{"formula": "alpha-SnO", "sg": "P4/nmm", "case": "sheet, 2 layers", "xc": "PBE+D3(BJ)", "calculated energy band gap [eV]": 1.00, "experiment": "SnO (P4/nmm): optical gap 4.2 eV (nanostructure, 1 layer, electron energy-loss onset)"}
{"formula": "rock-salt InN", "sg": "Fm-3m", "xc": "PET-OMAD-S (machine-learned potential)", "V/N [Å³/atom]": 12.6, "experiment": "InN (P63mc): volume 15.39 Å³/atom (diffraction)"}
{"formula": "Pb5S4Te", "sg": "C2/m", "case": "(010) surface, 8.6 Å film", "xc": "PBE", "surface energy [J m-2]": 0.21}
{"formula": "GaAlNAs", "sg": "#156", "case": "carbon-on-nitrogen substitution (C_N), doped with 25% carbon", "xc": "PBEsol", "remark": "doubtful", "density of electronic states g(E) within roughly 0.4 eV on either side of the Fermi level [states/eV per atom]": 0.137}
{"formula": "(11-20)-oriented HfTiSbP surface", "sg": "#186", "case": "slab thickness = 5.6 Å", "xc": "PBE", "vacuum work function [eV]": 4.25}
{"formula": "baddeleyite (ZrO2)", "case": "(010) slab, slab thickness = 7.8 Å", "xc": "LDA", "surface energy [J m-2]": 2.76, "experiment": "ZrO2 (monoclinic, P21/c): mean surface energy 2.9 J/m² (surface enthalpy, hydrated surface, averaged over facets, calorimetry on nanoparticles)"}
{"formula": "TiS", "sg": "#187", "case": "neutral sulfur vacancy defect (Vac_S), 36-atom host supercell, Ti-rich regime", "xc": "PBEsol", "defect formation enthalpy ΔHf [eV]": 1.36}
{"formula": "HfZrS4", "case": "tantalum-on-hafnium substitution (Ta_Hf) in a sheet, doped with 25% tantalum", "xc": "r²SCAN", "calculated maximum bandgap in the neighbourhood of the Fermi energy [eV]": 1.256, "calculated electronic gap between occupied and empty levels [eV]": 0.000}
{"formula": "PbTe", "case": "(010) surface slab, thickness ≈ 8 Å, S substituted for the outermost Te", "xc": "HSEsol", "calculated lowest direct band-gap energy E_dir [eV]": 1.074}
{"formula": "Si2N2O", "sg": "Cmc21", "xc": "PBE+D3(BJ)", "calculated maximum bandgap in the neighbourhood of the Fermi energy [eV]": 4.944, "calculated electronic gap between occupied and empty levels [eV]": 4.944}
{"formula": "Ca3CoTiO6", "sg": "#167", "xc": "CHGNet 0.3.0 (machine-learned potential)", "V/N [Å³/atom]": 12.3}
{"formula": "Sb4S3SeTe2", "case": "neutral tellurium vacancy defect (Vac_Te) (6-fold site) in a sheet, pure-element reservoirs, 20-atom supercell", "xc": "MACE-MPA-0 (machine-learned potential)", "defect formation enthalpy ΔHf [eV]": 1.14}